1. CoNiInSb (P21, No. 4): GGA-PBEsol average volume per atom 15 A^3/atom
2. Co2Ni3Cu (P4/mmm): GGA-PBEsol average volume per atom 11 A^3/atom
3. SrAuAs (P63/mmc, No. 194): GGA-PBEsol average volume per atom 24 A^3/atom
4. GaAlNP (P3m1, No. 156): GGA-PBEsol average volume per atom 15 A^3/atom
5. MoW2Pt12 (I4/m, No. 87): r²SCAN average volume per atom 15 A^3/atom
6. Mg8Au2Cu4AlGa (P2/m): GGA-PBEsol average volume per atom 16 A^3/atom
7. Ca3SeTe2 (P-3m1, No. 164): GGA-PBEsol average volume per atom 29 A^3/atom
8. Co2AgAl (P3m1, No. 156): GGA-PBEsol average volume per atom 13 A^3/atom
9. Zr6GaBi2 (P-62m, No. 189): PET-OMAD-S (machine-learned potential) average volume per atom 22 A^3/atom
10. BaSr3O8 (Fmmm, No. 69): HSE average volume per atom 16 A^3/atom
11. Pt2Ag (P21/m, No. 11): LDA average volume per atom 15 A^3/atom
12. CaCu4Zn4 (I4/m, No. 87): r²SCAN average volume per atom 16 A^3/atom
13. BaRuO3 (Imma): SevenNet-0 (machine-learned potential) average volume per atom 13 A^3/atom; vs experiment: BaRuO3 (R-3m): volume = 13.78 Å³/atom (diffraction)
14. LaAlO3 (Imma, No. 74): HSE average volume per atom 11 A^3/atom; vs experiment: LaAlO3 (Pm-3m): volume = 11.11 Å³/atom (diffraction)
15. La2Si2O7 (C2/m, No. 12): SevenNet-l3i5+D3(BJ) (machine-learned potential) average volume per atom 15 A^3/atom; vs experiment: La2Si2O7 (P-1): volume = 13.17 Å³/atom (diffraction)
16. LaCmCl6 (P-6, No. 174): r²SCAN average volume per atom 26 A^3/atom